DFT results

compound & symmetry & functional & calculated electronic band gap [eV] & experimental value \\
\hline
rock-salt lead selenide & Fm-3m & HSE06 hybrid DFT & 0.73 & band gap 0.26 eV (295 K, optical absorption edge) \\